Rb6Ba14P6SI14 (P-3) by diffusion Monte Carlo on cohesion (with LDA's fixed nodes, against r²SCAN) -> DMC correction to the cohesive energy -0.04 eV atom⁻¹
TlFeO(CO3) (P63) by r²SCAN+U -> calculated density 5.63 g/cm3, formation energy ΔE_cp relative to the most competing phases 25 meV per atom
Sc8O11 (P212121), spin-paired calculation by r²SCAN -> ΔH_f -3.7 eV atom⁻¹
SbSI(101) surface (Pnma) by r²SCAN -> VBM depth below vacuum 6.2 eV
Ti3VB4 (Pm) by PBEsol -> ΔH_f -0.9 eV atom⁻¹
ZnSnO (P1) by r²SCAN+rVV10 -> volume per atom 20 Å³/atom
AuInMoS4 (P2) by r²SCAN+rVV10 -> ΔH_f -0.7 eV atom⁻¹
Bi4Te5 (R3m) by r²SCAN+rVV10 -> ΔH_f -0.2 eV atom⁻¹; vs experiment: Bi4Te5 (P-3m1): formation enthalpy -149.2 kJ/mol (powder, 298 K, EMF of concentration cells)
Fe2CoSi (P4/nmm) by r²SCAN -> ΔH_f -0.3 eV atom⁻¹
MgB3N3Se (P-3) by derived from diffusion Monte Carlo on cohesion (with LDA's fixed nodes) and from the RPA on formation and cohesion (on r²SCAN's orbitals) -> RPA underbinding in the cohesive energy 0.30 eV atom⁻¹
CaNb6Ga (Pmma) by r²SCAN -> volume per atom 20 Å³/atom
Sr5CaRu3H18 (P3m1) by r²SCAN, harmonic -> lowest zone-center optical phonon frequency from r2SCAN (imaginary modes shown as negative) 70 cm^-1, maximum Γ-point phonon frequency ω_max (r²SCAN, no non-analytic term correction) 1800 cm^-1, minimum r2SCAN phonon frequency at cell-doubling zone-boundary points (negative if imaginary) 38 cm^-1, softest unstable phonon frequency calculated with the r2SCAN functional (negative, or 0 if there is none) 0 cm^-1, maximum phonon frequency (r2SCAN) 1803 cm^-1, ⟨ω_ph⟩ (r2SCAN) 749 cm^-1
Mn3Au (Fm-3m) by r²SCAN -> total magnetic moment per atom 1.1 μB per atom
ZrNiAg2 (P21/m) by r²SCAN -> calculated density 8.88 g/cm3, formation energy ΔE_cp relative to the most competing phases 25 meV per atom, E_coh 4.22 eV atom⁻¹, N(E_F) 0.42 per eV per atom
Zr2VSi (C2/m) by r²SCAN -> ΔH_f -0.6 eV atom⁻¹
Ni2P2O7 (Fdd2) by r²SCAN+U -> volume per atom 11 Å³/atom; vs experiment: Ni2P2O7 (P21/c): volume 10.71 Å³/atom (diffraction)
ScIn3Se6 (Pm) by r²SCAN+rVV10 -> total magnetic moment per atom 0.0 μB per atom
RuCuZn2(110) surface (Fm-3m) by r²SCAN -> work function 4.7 eV
TiNb4S8(0001) surface (R3m) by r²SCAN -> E_surf 0.8 J/m2
Ni3VO5 (Cm) by r²SCAN+U -> ΔH_f -1.6 eV atom⁻¹
CdPb2As2 (R-3m) by r²SCAN+rVV10 -> ΔH_f -0.1 eV atom⁻¹
Ca3CTe (C2/m) by r²SCAN (remark: the magnetic order is undecided) -> total magnetic moment per atom 0.0 μB per atom
Hf2Mn3Al (R-3m) by r²SCAN -> calculated density 9.32 g/cm3, formation energy ΔE_cp relative to the most competing phases 14 meV per atom, E_coh 4.61 eV atom⁻¹, N(E_F) 0.78 per eV per atom
Co5O4(AsO4) (F-43m) by r²SCAN+U -> ΔH_f -1.3 eV atom⁻¹